At the mBEEF level, TaW2B6 (R-3m) (-1.5% uniaxial strain along [11-20]) shows a V/N of 8.7 A^3/atom.

According to r2SCAN+SOC, HfRuTi2N2 (Pm) has a V/N of 12.6 A^3/atom.

According to r2SCAN, Rh2SrSb2 (P3221, #154) has a heat of formation of -0.69 eV atom⁻¹.

According to HSE06, bcc Ta (+2.4% [111] uniaxial strain) has a V/N of 18.3 A^3/atom. As measured, unstrained Ta (Im-3m) has a volume of 18.01 Å³/atom (diffraction).